Calculated properties

When Si11GeN16 (P1) is calculated with DFT (PBEsol), the mean atomic volume is 10.7 Å^3/atom. We ran MACE-MPA-0 (machine-learned potential) on ordered Ga$_{3.5}$Al$_{0.5}$NP$_{3}$ (R3m, no. 160) and found that its mean atomic volume is 18.3 Å^3/atom. When SnSi$_{5}$C$_{6}$ (P31m, no. 157) is calculated with PET-OMat-S (machine-learned potential), the mean atomic volume is 11.3 Å^3/atom. We ran DFT-LDA on CaZnO$_{2}$ (P$\bar{4}$m2, no. 115) and found that its mean atomic volume is 13.7 Å^3/atom. When ordered Hg$_{0.25}$Mg$_{0.75}$S$_{0.5}$Se$_{0.5}$ (Pmm2, no. 25) is calculated with PET-MAD-S 1.6+D3(BJ) (machine-learned potential), the mean atomic volume is 24.9 Å^3/atom. When LaMnAs (Amm2) is calculated with DFT (PBE), the mean atomic volume is 22.7 Å^3/atom. As measured, ThMg2 (Fd-3m) has a volume of 26.23 Å³/atom (diffraction). We ran PET-OMat-S (machine-learned potential) on ThMg2 (Fd-3m) and found that its mean atomic volume is 26.1 Å^3/atom. When ordered HfS$_{0.5}$Se$_{1.5}$ (C2, no. 5) is calculated with DFT (PBEsol), the mean atomic volume is 30.5 Å^3/atom. When ZrSi$_{5}$C$_{3}$Ge$_{3}$ (Pm, no. 6) is calculated with DFT (PBEsol), the mean atomic volume is 15.3 Å^3/atom. We ran DFT (PBE) on ordered Hf$_{0.5}$Ti$_{0.5}$Si$_{0.5}$Ge$_{0.5}$ (Pmm2, no. 25) (at 2 GPa) and found that its mean atomic volume is 16.7 Å^3/atom. We ran MACE-MPA-0+D3(BJ) (machine-learned potential) on ordered W$_{0.25}$Mo$_{0.75}$S$_{2}$ (Imm2, no. 44) and found that its mean atomic volume is 17.9 Å^3/atom. When Zn2SnGeO6 (R3) (+1.6% biaxial strain in the (10-10) plane) is calculated with rigid-ion Morse (force field), the mean atomic volume is 10.4 Å^3/atom. When ordered CdS$_{0.25}$Se$_{0.5}$Te$_{0.25}$ (Pmm2, no. 25) (+2% uniaxial strain parallel to [010]) is calculated with optB88-vdW, the mean atomic volume is 30.3 Å^3/atom. When cubic perovskite CsCaF$_{3}$ (under biaxial strain of +1% in the (001) plane) is calculated with DFT (PBEsol), the mean atomic volume is 18.3 Å^3/atom. We ran DFT-LDA on NbP (P6$_{3}$/mmc, no. 194) (initialized in the wurtzite phase) and found that its mean atomic volume is 18.5 Å^3/atom. We ran PET-OMat-S (machine-learned potential) on PbSiC$_{2}$ (P3m1, no. 156) (P3m1 configuration, 25% heteroatomic pairs) and found that its mean atomic volume is 14.4 Å^3/atom.